Formula; Space group; System; Functional; Remark; Result; measured
CuFeHf2; Fm-3m, #225; -; GGA-PBEsol; -; computed energy band gap 0.00 eV; -
Au3Zr2Al; P4/mmm, #123; -; EAM (force field); -; "shear modulus (VRH average) 18.95 GPa; Hill Young's modulus EH 53.79 GPa; elastic constant C11 134.2 GPa; elastic constant C12 88.76 GPa; elastic constant C13 108.7 GPa; elastic constant C33 118.3 GPa"; -
ordered Ba0.8Sr0.2Te; R-3m, #166; +1.2% uniaxial strain parallel to [0001]; r²SCAN; without LO-TO splitting; maximum zone-center phonon frequency (no LO-TO splitting) 145 cm⁻¹; -
TaRbN2; R-3m, #166; -; SevenNet-0 (machine-learned potential); -; "shear modulus (VRH average) 60.82 GPa; Hill Young's modulus EH 159.2 GPa; elastic constant C11 276.4 GPa; elastic constant C12 123.5 GPa; elastic constant C13 57.05 GPa; elastic constant C33 239.6 GPa"; -
CuRu2W; Ama2, #40; -; GGA-PBEsol; without LO-TO splitting; maximum zone-center phonon frequency (no LO-TO splitting) 271 cm⁻¹; -
ordered W0.5Mo0.5S1.5Se0.5; P3m1, #156; -; r2SCAN+D3(BJ); without LO-TO splitting; maximum zone-center phonon frequency (no LO-TO splitting) 468 cm⁻¹; -
ordered Mg0.25Cd0.25Hg0.5S; Pm, #6; -; r²SCAN; -; formation energy -0.73 eV atom⁻¹; -
Ag3Rb2FrAs2; R-3m, #166; -; B1WC; -; computed Eg (direct) 2.030 eV; -
yttrium diboride; I4/mmm, #139; -; GGA-PBEsol; -; formation energy 0.38 eV atom⁻¹; -
NiPtSi; F-43m, #216; -; r²SCAN; -; computed energy band gap 0.00 eV; NiPtSi (P-62m): band gap = 0 eV (metallic, no gap)
Sb4Se2S; R-3m, #166; pressurized to 1.5 GPa; r2SCAN+D3(BJ); -; lowest optical-branch frequency at the BZ center (negative for an imaginary mode) 29.98 cm⁻¹; -
InCu2Sn3; P-6m2, #187; -; PET-OMat-S (machine-learned potential); -; lowest optical-branch frequency at the BZ center (negative for an imaginary mode) -29.15 cm⁻¹; -
LaCoSi3; I4mm; -; LDA; -; formation energy -0.69 eV atom⁻¹; -
GaInTe; P3m1, #156; -1% uniaxial strain parallel to [0001]; PET-OMAD-S (machine-learned potential); without LO-TO splitting; maximum zone-center phonon frequency (no LO-TO splitting) 134 cm⁻¹; -
Si2Sn; P4/nmm, #129; -; GGA-PBEsol; -; "DOS within ~0.2 eV of EF 0.319 states/eV per atom; orientationally averaged unscreened plasma frequency 6.457 eV; in-plane Drude plasma frequency 7.886 eV; c-axis unscreened plasma energy 0.836 eV; orientation-averaged ρλ product 14.05 10⁻¹⁶ Ω m²; in-plane ρ0 × λ (⊥ c) 9.451 10⁻¹⁶ Ω m²"; -
W3NiB4; Cm, #8; +3.6% shear deformation between [100] and [010]; r²SCAN; without LO-TO splitting; maximum zone-center phonon frequency (no LO-TO splitting) 775 cm⁻¹; -
WLuSr2O6; C2/m, #12; -; MS1; -; DOS within ~0.2 eV of EF 0.347 states/eV per atom; -
AgCu; Fd-3m, #227; lattice parameters set to PdAg values; WC; doubtful; DOS within ~0.2 eV of EF 0.333 states/eV per atom; -
La2Cu2GeAl; P-6m2; -; GGA-PBEsol; without LO-TO splitting; maximum zone-center phonon frequency (no LO-TO splitting) 282 cm⁻¹; -
Sn8PtHg3; Pm-3m, #221; -; GGA-PBEsol; without LO-TO splitting; maximum zone-center phonon frequency (no LO-TO splitting) 135 cm⁻¹; -
Sb2S2Te; R-3m; -; TM; doubtful; hole effective mass mh* harmonically averaged over directions 0.480 m₀; -
ordered Sn0.3Ge0.6Si0.1; R3m, #160; -; GGA-PBEsol; -; DOS within ~0.2 eV of EF 0.063 states/eV per atom; -
NbTiSi; I4/mmm; -; r²SCAN; -; "lattice parameter a 3.623 angstrom; c lattice constant 14.39 angstrom; mass density 5.935 g cm⁻³; avg. NN distance rNN 2.619 angstrom; average distance from Ti to its 8 nearest neighbors 2.604 angstrom"; -
Al3CuW4; P3m1, #156; -; SevenNet-l3i5 (machine-learned potential); -; lowest optical-branch frequency at the BZ center (negative for an imaginary mode) -52.82 cm⁻¹; -
In2SbAsS6; Pmn21, #31; -; PBEsol+D3(BJ); -; computed Eg (direct) 1.275 eV; -
WVSr2O6; Fm-3m, #225; -; GGA-PBEsol; not the ground state; computed energy band gap 0.00 eV; -
InGa3P2Sb2; R3m; -; HISS+SOC; doubtful: so small a gap may close between the k-points; computed energy band gap 0.08 eV; -
Na2TiTeO6; R3; -0.8% biaxial strain in the (0001) plane; rVV10; -; computed energy band gap 2.82 eV; -
CV2; P-3m1; -; mBEEF; -; "DOS within ~0.2 eV of EF 0.431 states/eV per atom; Fermi-surface average of vF 2.401 10⁵ m/s"; -
ordered Ga0.4Al0.6P0.6Sb0.4; R3m, #160; -; HSE; -; electron band mass 0.15 m₀; -
Mg2CdZnTe4; Amm2; -; GGA-PBEsol; -; "lowest optical-branch frequency at the BZ center (negative for an imaginary mode) 28.71 cm⁻¹; average ε∞ 7.101; long-wavelength index of refraction (isotropic average) 2.665"; -
Cu2Al2SO3; Pm; -; HSE; -; computed energy band gap 1.19 eV; -